DFT results

compound; space group; system; measured; theory; mean atomic volume [A^3/atom]
FeLaSi; P4/nmm; NSP calculation; -; r²SCAN; 20
Fe₃Pt₅; Ibam; -; -; r²SCAN; 14
AlCuNi; Cmcm; -; -; r²SCAN; 12
PSi; C2/m; -; PSi (Cmc21): volume 20.64 Å³/atom (293 K, diffraction); r²SCAN+rVV10; 21
Gd2Ni2O5; P4/mmm; -; -; r²SCAN+U; 12
GeNa₂Te₄; P2₁/c; -; -; HSEsol; 32
BaLi₂Te₂; I4/mmm; -; -; r²SCAN; 29
Fe₃GaSi₂; P3̄m1; -; -; r²SCAN; 11
Fe₂O₉S₂; C2/m; -; -; r²SCAN+U; 12
Sb₂Ti; I4/mcm; -; volume 21.42 Å³/atom (293 K, diffraction); r²SCAN; 22
TlCu(CO₃)(OH); P6₃/m; -; -; r²SCAN+U; 13
AlC₂Nb₄; P6₃/mmc; -; -; PBEsol; 14
Au₃Rb₃Sb₂; R3̄m; -; volume 32.49 Å³/atom (diffraction); r²SCAN+rVV10; 32
F₄FeRb; Pmmn; -; F4FeRb (Pbcm): volume 15.30 Å³/atom (diffraction); r²SCAN+U; 15
Au₄Ba₃La; Im3̄m; -; -; r²SCAN; 30
MoF3; R-3c; -; volume 14.10 Å³/atom (diffraction); HSE06; 16
InRh₂Te; P2₁/c; -; -; r²SCAN+rVV10; 19
Co₃Ni₂Y; P6/mmm; -; -; r²SCAN; 14
CaGa₆Rh; P4/mmm; -; -; r²SCAN; 18
Ni₂O₅Sr₃; Immm; -; -; r²SCAN+U; 14
As₂Cu₂O₁₀Zn₃; P1̄; -; -; r²SCAN+U+rVV10; 11
La₃Mg₃Ni₂; C2/m; -; -; r²SCAN; 25
BN; P6₃/mmc; -; volume 9.04 Å³/atom (diffraction); r²SCAN; 9
Mn₁₃Si₃; P4mm; -; -; r²SCAN; 13
Cu3MgFe2O8; R-3m; -; -; r²SCAN; 10
Ca2Zn7Al; P-4m2; -; -; r²SCAN; 19
Ga₃LaPd₂; P6/mmm; -; volume 18.29 Å³/atom (diffraction); r²SCAN+rVV10; 18
Au₃Pd₄Y; Pmma; -; -; revTPSS; 17
rock salt BP; -; -; BP (F-43m): volume 11.68 Å³/atom (diffraction); r²SCAN; 10
A15 SbTa₃; -; -; volume 18.24 Å³/atom (diffraction); r²SCAN; 18
TmN; Fm-3m; -; volume 13.90 Å³/atom (diffraction); r²SCAN; 14
Bi₄Po₇Sn; P3̄m1; -; -; r²SCAN+rVV10; 36